When a neutral Sn-on-Ge antisite (site 3 of 5) in Sn4Ge5Si5 in P1 (28-atom cell, from the pure elements) is calculated with DFT-PBE (remark: doubtful: it includes the strain energy of another functional's geometry), the E_form is 0.32 eV.
When a neutral Ga monovacancy (site 1 of 2) in Al2Ga5InN8 in I-4m2 (32-atom cell) is calculated with DFT (LDA), the net spin magnetic moment per cell is 0.945 Bohr magnetons and the maximum spin magnetic moment on a single atom is 0.430 Bohr magnetons.
We ran DFT-r2SCAN on Pb7La3(010) surface in Cmmm (13.0 Å film) and found that its E_vac − EF is 3.25 eV.
When WVTaSi6 in I4mm is calculated with MACE-MPA-0 (machine-learned potential), the K0 is 226 GPa.
When a (001)-oriented film of In (about 11 Å thick, with Sn for the outermost In) is calculated with DFT-PBEsol, the E_vac − EF is 4.14 eV.
We ran MACE-MPA-0 (machine-learned potential) on neutral Al on the As site (site 2 of 2) in ordered AlP0.4As0.6 in Imm2 (30-atom cell, from the pure elements) and found that its E_form is 2.62 eV.
When ilmenite-type LiAsO3 in R-3 is calculated with DFT-r2SCAN, the cell length a is 4.818 Å and the unit-cell parameter c is 14.15 Å. Experimentally, LiAsO3 (R-3) has a = 4.808, c = 14.21 Å (diffraction).
We ran DFT-PBEsol on Ti2ZrN3(010) surface in Immm (8.8 Å film) (remark: doubtful: it includes the strain energy of another functional's geometry) and found that its surface energy γ is 1.66 J m-2.